Computed values

Zn5S2Se2Te (space group R3m), +3% (10-10) biaxial strain, out-of-plane dimension fixed; HSE12+SOC; calculated band gap: 1.0 eV
titanite-type CaGe2O5 (space group C2/c), -2% biaxial strain in the (001) plane; r²SCAN; volume: 11 Å³/atom [experiment: unstrained CaGe2O5 (P1): volume = 11.28 Å³/atom (diffraction)]
In3BAsSb3 (space group Pm); MACE-MPA-0 (machine-learned potential); lowest optical phonon at the zone centre (negative if imaginary): 28.70 cm⁻¹
AgInSe2O8 (space group C2/m); HSE06+BSE; binding energy of the lowest direct exciton: 0.611 eV